Simulation summary

InBiTe<sub>2</sub> (indium bismuth telluride) (R-3m, rhombohedral), (11-20) surface, thickness t = 6.7 Å by DFT-r2SCAN => mean distance to the nearest neighbour 3.104 Å, distance between the film's outermost nuclei 4.486 Å, shortest distance between two atoms 3.022 Å
Hf<sub>3</sub>Co<sub>4</sub>Ge<sub>4</sub> (hafnium cobalt germanide) (C2/m, monoclinic), W substituting for Hf (6-fold site), 1 out of 9 by DFT-HSE06 => density of states within about 0.4 eV of the Fermi level 0.358 states/eV per atom
Yb-Pb compound YbPb<sub>3</sub>, (111) thin film, thickness ≈ 8 Å by DFT (LDA) => work function 3.91 eV
HfZrAuAg (P4mm) by r2SCAN+SOC => calculated band gap 0.00 eV
Hf-Pt compound HfPt<sub>7</sub> (Fmmm, orthorhombic) by DFT-r2SCAN => density of states within about 0.4 eV of the Fermi level 0.791 states/eV per atom
As<sub>3</sub>Nb<sub>4</sub>P<sub>3</sub>Ta<sub>2</sub> (Cm, monoclinic), neutral vacant Nb site (site 4 of 4), 36 atoms/cell by DFT-r2SCAN => mean outward shift of the defect site's first shell of neighbours -0.016 Å, largest shift of a host atom 0.104 Å
BeSeTe<sub>3</sub>Zn<sub>3</sub> (Cm, monoclinic) by BLYP (remark: doubtful: it includes the strain energy of another functional's geometry) => formation energy -0.54 eV/atom
As<sub>2</sub>Sb<sub>2</sub>TiZr<sub>3</sub> (P3m1, trigonal), Hf substituting for Zr (site 2 of 3), 1 out of 12 by PET-MAD-S 1.6 (machine-learned potential) => substitution energy 0.43 eV
Ti<sub>2</sub>GaC (titanium gallium carbide) (R3m, rhombohedral) by r2SCAN+SOC => density of states within about 0.2 eV of the Fermi level 0.294 states/eV per atom, mean Fermi velocity 4.814 10⁵ m/s
Hf-Ta compound Hf<sub>2</sub>Ta<sub>3</sub>, (001) thin film, approx. thickness: 9 Å, orientation: {433} (parent cubic basis), substitution: Sc for outermost Hf by DFT-PBEsol => density of states within about 0.2 eV of the Fermi level 1.152 states/eV per atom
S<sub>4</sub>Te<sub>2</sub>VZr<sub>2</sub> (Cm, monoclinic), neutral H interstitial, 27 atoms per supercell, pure elements as reference by HSE06+D3(BJ) (remark: doubtful: it includes the strain energy of another functional's geometry) => formation energy -0.56 eV
FrLiPo (P4/nmm, tetragonal), Pt substituting for Li, 1 out of 8 by DFT-HSE06 => calculated widest gap near the Fermi level 0.748 eV, calculated gap between filled and empty levels 0.748 eV, net spin moment of the cell 1 μB, largest spin moment on one atom 0.506 μB
zincblende CdS (F-43m, cubic) by PBEsol0 => calculated band gap 2.69 eV [expt.: band gap = 2.4 eV (sphalerite)]
Ba-Pt-Al compound BaPt<sub>4</sub>Al<sub>4</sub> (I4/m, tetragonal), (101) surface, thickness t = 8.2 Å by DFT-r2SCAN => surface energy 1.43 J/m2
Fe<sub>3</sub>Al<sub>2</sub>Ge (iron aluminum germanide) (P6<sub>3</sub>/mmc, hexagonal), (10-10) surface, thickness t = 8.4 Å by DFT-r2SCAN => density of states within about 0.2 eV of the Fermi level 0.525 states/eV per atom, spin polarisation near the Fermi level -38.41 %, largest spin moment on one atom 2.747 μB
MoO3 (Pnna), neutral O vacancy (next to 1 Mo), 32-atom cell, Mo-rich by TM (remark: doubtful: it includes the strain energy of another functional's geometry) => formation energy 1.27 eV
Ga2Te5 (I4/m), (101) surface, 5.1 Å film by rSCAN => electron affinity 4.38 eV
chalcopyrite As<sub>2</sub>MgSi, Lu substituting for Mg, 1 out of 16 by DFT-HSE06 (remark: doubtful: the k-mesh, or the interpolation on it, may be too coarse) => calculated widest gap near the Fermi level 1.732 eV [expt.: undoped As2MgSi (I-42d): optical gap = 1.83 eV (at an unstated temperature)]
ClLuMoO<sub>4</sub> (P-1, triclinic), (010) surface, thickness t = 11.9 Å by mTASK => electron affinity 4.55 eV
Cu-Ga-Al compound CuGaAl (P4/nmm, tetragonal) by r2SCAN+D3(BJ) => density of states within about 0.2 eV of the Fermi level 0.259 states/eV per atom
SSe<sub>3</sub>TeZn<sub>5</sub> (Cm, monoclinic), neutral interstitial Te, 30 atoms per supercell, pure elements as reference by r2SCAN+SOC (remark: doubtful: it includes the strain energy of another functional's geometry) => formation energy 2.95 eV
Ti<sub>4</sub>SnBiN<sub>2</sub> (titanium tin bismuth nitride) (P-6m2, hexagonal), (11-20) surface, thickness t = 8.0 Å by HSE12 (remark: doubtful: it includes the strain energy of another functional's geometry) => surface energy 1.30 J/m2
Al<sub>2</sub>Cu<sub>2</sub>Pd<sub>2</sub>TiZr (P-4m2, tetragonal), Sc substituting for Ti, 1 out of 4 by PET-MAD-S 1.6 (machine-learned potential) => substitution energy -0.54 eV
Sr-Mg-Au-Ga compound SrMgAu<sub>2</sub>Ga<sub>2</sub> (P-3m1, trigonal) by DFT (LDA) (remark: doubtful: it includes the strain energy of another functional's geometry) => formation energy -0.64 eV/atom